| crystal | space group | case | functional | mean atomic volume [Å³ per atom] | observed |
|---|---|---|---|---|---|
| Mn3Se2S | Cmc21, no. 36 | - | r2SCAN+rVV10 | 23.4 | - |
| Zr5B4 | Pmmm | - | r2SCAN meta-GGA | 14.6 | - |
| magnesium sulphide (MgS) | I4/mcm, no. 140 | - | r2SCAN meta-GGA | 23.7 | MgS (Fm-3m): volume 17.61 Å³/atom (diffraction) |
| BaTi5GaN2 | P-1, no. 2 | - | r2SCAN meta-GGA | 18.1 | - |
| SrLa3SbSe4 | P4/nmm, no. 129 | - | r2SCAN meta-GGA | 29.4 | - |
| C28H2O10N28S4 | P-1 | - | HSE06+D3 | 12.9 | - |
| InAlSn3N4 | P3m1, no. 156 | - | r2SCAN+rVV10 | 16.0 | - |
| CuFeTaO4F2 | Pna21, no. 33 | - | r2SCAN+U | 11.2 | - |
| CuIn2GeO6 | P21/m, no. 11 | - | r2SCAN meta-GGA | 11.5 | - |
| Ni3In2Pb5 | I4/mmm, no. 139 | no spin | r2SCAN+rVV10 | 21.9 | - |
| Cu2FeF6 | P21212, no. 18 | - | r2SCAN+U | 11.7 | - |
| Ba2CaRuSb3 | P-1, no. 2 | - | r2SCAN meta-GGA | 34.5 | - |
| Mg2MoSe3 | P1, no. 1 | - | r2SCAN+rVV10 | 20.5 | - |
| tungsten dinitride (WN2) | P-6m2, no. 187 | no spin | r2SCAN meta-GGA | 9.5 | WN2 (R-3m): volume 13.18 Å³/atom (diffraction) |
| Sc2WTe5 | P1, no. 1 | - | r2SCAN+rVV10 | 28.5 | - |
| YAgTa2Te6 | P-1, no. 2 | - | r2SCAN+rVV10 | 28.5 | - |